SrYHf2N4 (space group Imma); r2SCAN, from the optical spectrum; plasma frequency of the conduction electrons 4.79 eV
1T-TiSe2 (space group P-3m1); r2SCAN+D4, from the optical spectrum; plasma frequency of the conduction electrons 1.56 eV; vs measured: plasma energy 0.992 eV (single crystal, in the basal plane, 300 K, Drude-Lorentz fit to infrared reflectance)
Na4Bi3 (space group I4/mmm); r2SCAN, from the optical spectrum; plasma frequency of the conduction electrons 6.50 eV
La3Al4O7 (space group I4/mmm); r2SCAN, from the optical spectrum; plasma frequency of the conduction electrons 3.26 eV
SrTa3O8 (space group Cmmm); r2SCAN, from the optical spectrum; plasma frequency of the conduction electrons 2.71 eV
AlTi4N5 (space group P3m1), wavelength: 800, thickness: 10; r2SCAN, from the optical spectrum; plasma frequency of the conduction electrons 3.97 eV
Ba4PbBi2SnO12 (space group R3); r2SCAN, from the optical spectrum; plasma frequency of the conduction electrons 1.58 eV
RbNb3Se3 (space group P21/m), wavelength: 633, thickness: 10; r2SCAN, from the optical spectrum; plasma frequency of the conduction electrons 2.00 eV